First-principles data

Crystal  Space group  System  measured  Functional  Atomic volume [Å3/atom]
6H-ZnS  P63mc  -  ZnS (4-layer polytype, P63mc): volume = 19.81 Å³/atom (diffraction)  DFT-PBE  20.2
TiVGe2  R-3m  -  -  DFT-r2SCAN  16.4
L12 TiCo₃  -  -  volume = 11.80 Å³/atom (diffraction)  DFT-PBEsol  11.1
beta-quartz silicon(IV) oxide  -  +4.5% uniaxial strain along [1-100]  unstrained SiO2 (P6222): volume = 13.23 Å³/atom (diffraction)  non-SCC DFTB (tight binding)  13.2
monoclinic Sc₃YB₂N₆  Cm  -3% biaxial strain in the (100) plane  -  DFT-PBEsol  13.9
CdZnSSe  P3m1  -0.8% uniaxial strain along [0001]  -  DFT (LDA)  22.8
tetragonal Mg₄PbP₂As₂  P4/mmm  -  -  DFT-PBEsol  24.3
SnSi3O8  Fmm2  at 2 GPa  -  SevenNet-l3i5 (machine-learned potential)  19.9